{"compound": "Dy3Ga5O12 garnet", "method": "LDA", "lattice parameter along the a axis [Å]": 12.125, "experimental value": "a = 12.32 Å (garnet)"}
{"compound": "Au", "space_group": "No. 225", "method": "BLYP", "lattice parameter along the a axis [Å]": 4.268, "experimental value": "a = 4.07 Å (fcc, 298 K)"}
{"compound": "K2S", "space_group": "Fm-3m", "method": "vdW-DF-cx", "lattice parameter along the a axis [Å]": 7.374, "experimental value": "a = 7.39 Å (fluorite, X-ray diffraction)"}
{"compound": "CsTmZnTe3", "space_group": "Cmcm", "method": "PBEsol", "lattice parameter along the a axis [Å]": 4.320, "b-axis lattice constant [Å]": 16.778, "cell length c [Å]": 11.399, "experimental value": "a = 4.347, b = 16.712, c = 11.516 Å (153 K, diffraction, on the paper's own axes)"}
{"compound": "strontianite (SrCO3)", "space_group": "Pnma", "method": "PBEsol", "lattice parameter along the a axis [Å]": 5.965, "b-axis lattice constant [Å]": 5.091, "cell length c [Å]": 8.395, "experimental value": "a = 6.023 Å (powder X-ray diffraction, on the paper's own axes)"}
{"compound": "K2Hg3Sn2S8", "space_group": "Aea2", "method": "RPBE", "lattice parameter along the a axis [Å]": 20.642, "b-axis lattice constant [Å]": 10.292, "cell length c [Å]": 9.427, "experimental value": "a = 19.563, b = 9.853, c = 8.467 Å (single crystal, single-crystal X-ray diffraction, on the paper's own axes)"}
{"compound": "Cs4Ge(P2Se6)2", "space_group": "No. 29", "method": "r2SCAN+rVV10", "lattice parameter along the a axis [Å]": 14.257, "b-axis lattice constant [Å]": 7.589, "cell length c [Å]": 24.610, "experimental value": "a = 14.327, b = 7.62, c = 24.63 Å (293 K, diffraction, on the paper's own axes)"}
{"compound": "LiNO3", "space_group": "No. 167", "method": "vdW-DF3-opt2", "lattice parameter along the a axis [Å]": 4.686, "cell length c [Å]": 14.887, "experimental value": "a = 4.692, c = 15.206 Å (calcite type (NaNO3 structure), hexagonal cell, 293 K)"}